compound & space group & case & theory & atomic volume [Å^3/atom] & lab value \\
\hline
Fe$_5$Al$_3$ & Im-3m, cubic & biaxial ε$_∥$ = +2%, (001) plane & DFT-LDA & 11.0 & - \\
Se$_2$S & P2$_1$, monoclinic & pressurized to 2 GPa & HSE06+D3 & 24.9 & - \\
PrMo$_2$Si$_2$C & P4/mmm, tetragonal & biaxial ε$_∥$ = -0.75%, (001) plane & vdW-DF3-opt1 & 15.9 & unstrained PrMo2Si2C (P4/mmm): volume 16.01 Å³/atom (295 K, diffraction) \\
Y$_2$Ni$_4$AlGe$_3$ & P-4m2, tetragonal & -1.5% [100] uniaxial strain & HSE06 hybrid DFT & 15.7 & - \\
BaMg$_2$LaFe & Imma, orthorhombic & ordered C2/m structure & PET-OMat-S (machine-learned potential) & 28.7 & - \\
purple plague (AuAl$_2$) & - & +1% [110] uniaxial strain & r2SCAN meta-GGA & 18.1 & unstrained AuAl2 (Fm-3m): volume 18.00 Å³/atom (diffraction) \\
HfSnS$_4$ & C2/m, monoclinic & biaxial ε$_∥$ = +3%, (100) plane & HSE06+D3 & 24.3 & - \\
In$_2$Sb$_2$B$_3$N$_7$ & Imm2, orthorhombic & - & PET-OMat-S (machine-learned potential) & 11.6 & - \\